Task: estimate the revTPSS result for VRh [Cmmm] (under uniaxial strain of -2.25% in the [010] direction).
Answer: electronic density of states near the Fermi level (within about 0.2 eV) 0.769 states/eV per atom and mean Fermi speed 2.743 10⁵ m/s

Q: What does GW (G0W0@r²SCAN) give for Al4B2N2As3P [P1]?
A: The calculated minimum direct energy gap is 1.110 eV and the median of the optical transition energies is 5.961 eV.

Task: estimate the DFT-LDA result for ZrSn2S2Se4 [Cm].
Answer: calculated minimum direct energy gap 0.626 eV

Task: estimate the r²SCAN+SOC result for CuSnBi [R-3m] (remark: doubtful).
Answer: electronic density of states near the Fermi level (within about 0.2 eV) 0.429 states/eV per atom

Q: What does HISS give for Nb6MnAl [Pm-3]?
A: The electronic density of states near the Fermi level (within about 0.2 eV) is 0.387 states/eV per atom.

Q: What does hybrid DFT (HSE06) give for Cr3Co4Sn2 [P-3m1] (remark: not the ground state)?
A: The calculated energy gap is 0.00 eV.

Q: What does hybrid DFT (HSE06) give for Ag2ZnSnSTe3 [Cm] (-1% biaxial strain in the (001) plane)?
A: The calculated minimum direct energy gap is 0.462 eV.

Q: What does optB88-vdW give for HfTiZr2S8 [C2]?
A: The formation energy is -1.82 eV/atom.

Q: What does DFT (r2SCAN) give for HfSe3 [P21/m] ((001)-plane biaxial strain: -3%, cell clamped out of plane) (remark: doubtful: the smearing may have much effect on the result)?
A: The reflectivity R(λ = 589 nm) is 34.53 %, the index of refraction n for 589 nm light is 3.365 and the imaginary part of the refractive index at 589 nm is 1.226.

Q: What does DFT (PBEsol) give for Ti4C3Sb [R-3m]?
A: The V/N is 12.3 Å3/atom.

Q: What does DFT (PBEsol) give for Ta2NbSbO10 [Pm] (+1.5% (010) biaxial strain)?
A: The V/N is 17.1 Å3/atom.

Task: estimate the DFT (PBEsol) result for rock salt LaSb [Fm-3m].
Answer: V/N 33.6 Å3/atom
When it is measured, the volume is 33.93 Å³/atom (diffraction).

Task: estimate the DFT (r2SCAN) result for NiCuAl2 [Imm2] (+1% biaxial strain in the (001) plane).
Answer: electronic density of states near the Fermi level (within about 0.2 eV) 0.382 states/eV per atom, mean Fermi speed 6.680 10⁵ m/s, total energy per atom referenced to zero strain 2.001 meV per atom and half-trace of the in-plane stress tensor (compression negative) 2.598 GPa

Task: estimate the r²SCAN+D3(BJ) result for Au5Al [P4/mmm] (+1.6% (001) biaxial strain).
Answer: electronic density of states near the Fermi level (within about 0.2 eV) 0.289 states/eV per atom

Task: estimate the PBEsol+U result for GdSbO4 [P2/c].
Answer: maximum local spin moment 6.848 μB

Q: What does DFT (r2SCAN) give for BaSr3S4 [P4/mmm]?
A: The V/N is 29.1 Å3/atom.

Q: What does MACE-MPA-0 (machine-learned potential) give for Mn3N2 [I4/mmm]?
A: The formation energy is -0.28 eV/atom.
In experiments on it, the formation enthalpy is -204.2 kJ/mol (tetragonal).

Q: What does HSEsol give for Hf2TiSe6 [C2/m] (under uniaxial strain of +1% in the [010] direction)?
A: The calculated energy gap is 0.61 eV.

Q: What does hybrid DFT (HSE06) give for beta-HgS [F-43m]?
A: The V/N is 26.0 Å3/atom.
As measured, it has a volume of 25.05 Å³/atom (diffraction).

Task: estimate the DFT (r2SCAN) result for Ga3In2P2Sb3 [I-4m2].
Answer: V/N 27.5 Å3/atom

Task: estimate the DFT (PBEsol) result for MnNi5Ga4 [P4/mmm].
Answer: V/N 11.9 Å3/atom

Q: What does DFT (PBEsol) give for MgAuCl3 [R-3]?
A: The m_e* is 0.45 m₀.

Task: estimate the MACE-MPA-0 (machine-learned potential) result for Ag3Cd2AsO6 [C2/m].
Answer: formation energy -0.91 eV/atom

Q: What does PET-OMat-S+D3(BJ) (machine-learned potential) give for GaAl2As3 [P3m1] (+1.2% (0001) biaxial strain)?
A: The total energy per atom referenced to zero strain is 3.288 meV per atom and the half-trace of the in-plane stress tensor (compression negative) is 1.863 GPa.